Calculated properties

At the DFT-r2SCAN level, Ga7Fe5Y (Imm2) shows an enthalpy of formation of -0.27 eV per atom.
According to phonons alone in PBEsol, with the spins held in order, at 300 K, Al2CoMn (P4/mmm) has a phonon-limited electron MFP at room temperature of 24.6 nm and an intrinsic (phonon-limited) resistivity ρ at room temperature of 9.86 μΩ-cm.
At the DFT-r2SCAN level, sulvanite-type copper vanadium telluride (temperature: 600, carriers: electrons, doping: 19) shows a best-to-worst-axis S²σ ratio at 600 K from AMSET, at the electron concentration that maximizes the best-axis S²σ of 1.0, a peak dimensionless figure of merit for electron carriers at 600 K with an assumed phonon thermal conductivity κph of 1.39, a deformation potential constant E1 for electrons of 1.2 eV and a high-frequency dielectric constant ε∞ used in the AMSET calculation of 10.7.
According to DFT-r2SCAN, BiInSr (Pnma) has a bulk modulus B of 29 GPa.
At the DFT-HSE06 level, Pb2SeI2 (R-3m) shows an n-MOSFET drain-induced barrier lowering of 120 mV/V, a μn along the channel of 102 cm²/(V s), a polar optical phonon scattering rate of channel electrons of 117.0 per ps and an n-FET subthreshold swing of 78 mV per decade.
At the Ziman's formula (on r2SCAN's electron-phonon coupling, with PBEsol's spin-orbit correction) level, NbTa4C4 (I4/m) shows a phonon-limited TCR at room temperature (r2SCAN, including any SOC correction) of 0.430 % per K.
Experiment gives InBiS3 (Pnma) a band gap of 1.3 eV (film, 500 nm, optical absorption). At the r2SCAN+rVV10 level, InBiS3 (Pnma) shows a computed energy band gap of 1.73 eV.
At the PBEsol, with the gap widened to HSE06's level, chalcopyrite SnBeAs2 (I-42d) shows a high-frequency dielectric constant with the band gap corrected to the HSE06 value of 11.5 and an ε_static (Eg widened to the HSE06 value) of 13.3.
According to DFT-r2SCAN, ZnHg2S3 (Cmc2_1) has an enthalpy of formation of -0.46 eV per atom.
At the DFT-HSE06 level, KGe3As3 (Pnma) shows a computed energy band gap of 1.54 eV.
According to r2SCAN+rVV10, ordered HgSe0.8S0.2(11-20) surface (P3m1) has an ionization potential (IP) of 5.43 eV.
According to Boltzmann equation in the hybrid HSE06, Ni2MgF6 (P-31m) (temperature: 300) (remark: without scattering by spins) has a mean phonon thermal conductivity at room temperature from Boltzmann transport with the HSE06 hybrid functional of 9.41 W/mK, a lowest principal lattice thermal conductivity (LTC) at room temperature from an HSE06 phonon BTE calculation of 7.93 W/mK and an anisotropy factor κ_lat(max)/κ_lat(min) at room temperature from the BTE with the HSE06 hybrid functional of 1.28.
Experimentally, AlCa3 (amorphous) has a density of 1.8 g/cm³. At the DFT-r2SCAN level, AlCa3 (Pnma) shows a density of 1.75 g/cc, an E_compound − E_competing phases of 32 meV/atom, an atomization energy per atom of 2.60 eV per atom and a total DOS at the Fermi energy of 0.35 per eV per atom.
According to DFT-r2SCAN, SnHf3O (Cmcm) has a net spin moment of 0.00 μB/atom.
In experiments on Cu(IO3)2 (P21), the refractive index is 1.88 (α, single crystal, at 589 nm, least principal value). According to r2SCAN+U, α-copper(II) iodate has a computed Kane energy EP of the lowest direct interband transition of 0.04 eV, a computed offset of the absorption edge above Eg of 0.05 eV, a birefringence Δn at 589 nm of 0.335 and a real part of the complex refractive index at 589 nm of 2.34.
According to Boltzmann equation in r2SCAN+rVV10, ordered Hg0.2Cd0.8Te (R3m) has a ratio of coherence conductivity κc to total lattice thermal conductivity κL at room temperature (BTE with the r2SCAN functional) of 8.47 %, an anisotropy factor κ_lat(max)/κ_lat(min) at room temperature from the BTE with the r2SCAN meta-GGA of 1.48, a 300 K lattice thermal conductivity (LTC) in the lowest-κ direction from r2SCAN Boltzmann transport calculations of 0.99 W/mK, a mean relative spectral width of the phonon modes at room temperature from Boltzmann transport theory at the r²SCAN level of 4.67 % and an isotropically averaged lattice contribution to the thermal conductivity at room temperature (vdW-corrected r2SCAN) of 1.3 W/mK.